| compound | space group | case | method | remark | result | measured |
|---|---|---|---|---|---|---|
| In5AlSb6 | P-4m2 | - | hybrid DFT (HSE06) | - | theoretical E_g^dir 0.587 eV | - |
| NaIF₆ | R3̄ | - | DD-RSH-CAM | - | theoretical E_g^dir 7.434 eV | - |
| Ga₄AlP₃As₂ | R3m | - | DD-r²SCANH | - | theoretical E_g^dir 2.167 eV | - |
| RbBeP | P-6m2 | - | DFT (r2SCAN) | - | theoretical E_g^dir 1.365 eV | - |
| rhombohedral bismuth ferrite | - | ε_biax = -3% in the (0001) plane, all other strains zero | hybrid DFT (HSE06) | - | theoretical E_g^dir 3.627 eV; largest atomic spin magnetic moment 4.036 μB; total energy per atom referenced to zero strain 25.81 meV per atom; mean in-plane stress σ_∥ (positive = tensile) -11.91 GPa | unstrained BiFeO3 (R3c): ordered moment = 3.75 μB (for Fe) |
| rhombohedral lanthanum aluminate | - | - | GW (G₀W₀@HSE06) | - | theoretical E_g^dir 5.736 eV | band gap = 5.6 eV (single crystal, optical measurement) |
| CuNbO3 | C2/m | - | r²SCANh | - | theoretical E_g^dir 2.038 eV | smallest direct gap = 2.09 eV (powder, diffuse reflectance) |
| ZnS (zinc sulfide) | P3m1 | - | PBEsol+U | - | theoretical E_g^dir 2.253 eV | ZnS (cubic, F-43m): band gap = 3.8 eV (single crystal) |
| CdZn₃O₄ | R3m | - | DFT (r2SCAN) | - | theoretical E_g^dir 0.536 eV | CdZn3O4 (alloy, P63mc): band gap = 2.46 eV (film, near-band-edge luminescence) |
| ZnTe | F-43m | +3% shear strain between [001] and [110] | DD-RSH-CAM | - | theoretical E_g^dir 2.302 eV | unstrained ZnTe (cubic, F-43m): band gap = 2.26 eV (300 K) |
| Rb₄HCl₂Br | P2/m | under uniaxial strain of +1% in the [100] direction | PBEsol+D3(BJ) | - | theoretical E_g^dir 3.829 eV | - |
| Lu2TeSeH2 | P-6m2 | - | hybrid DFT (HSE06) | - | theoretical E_g^dir 2.175 eV | - |
| GaAlBP₃ | P3m1 | ε_biax = -0.75% in the (0001) plane | GW (G₀W₀@HSE06) | - | theoretical E_g^dir 2.316 eV | - |
| chalcopyrite zinc silicon nitride | - | external pressure of 10 GPa | MVS | - | theoretical E_g^dir 4.029 eV | - |
| BaSiO₃ (barium metasilicate) | Pm3̄m | lattice fixed to that of SrSiO₃ | PBEsol+SOC | - | theoretical E_g^dir 2.768 eV | - |
| RbVCl₆ | C2/m | - | TPSSh | doubtful: it relaxed to a cell whose proportions differ from the given one's by over 8% | theoretical E_g^dir 1.752 eV | - |
| HfThBr₈ | I4̄m2 | - | CAM-B3LYP+SOC | - | theoretical E_g^dir 6.375 eV; modulus of rigidity (Hill average) 11.14 GPa; VRH-averaged elastic modulus E 29.96 GPa; c11 99.88 GPa; c12 17.73 GPa; c13 14.78 GPa | - |
| MgZn₅O₆ | P3̄m1 | +1% uniaxial deformation along [0001], cell otherwise fixed | mBEEF | - | theoretical E_g^dir 1.872 eV | - |
| Cd₄SSeTe₂ | P3m1 | - | hybrid DFT (HSE06) | - | theoretical E_g^dir 0.978 eV | - |
| LuInW₂O₈ | P3̄m1 | - | hybrid DFT (HSE06) | - | theoretical E_g^dir 5.270 eV | - |
| GeSn₃Te₃Se | Amm2 | - | LAK | - | theoretical E_g^dir 0.179 eV | - |
| SrCaNI | P3̄m1 | ε_biax = -1.5% in the (0001) plane | hybrid DFT (HSE06) | - | theoretical E_g^dir 3.113 eV | - |
| Pb3SnS4 | P4/mmm | - | hybrid DFT (HSE06) | - | theoretical E_g^dir 0.262 eV | - |
| InAl5P6 | C222 | - | hybrid DFT (HSE06) | - | theoretical E_g^dir 2.329 eV; directional harmonic mean hole mass ⟨1/m_h*⟩⁻¹ 0.336 m_0; modulus of rigidity (Hill average) 47.93 GPa; VRH-averaged elastic modulus E 121.5 GPa; ν_H 0.267; Vickers hardness H_V from an empirical formula 7.237 GPa | - |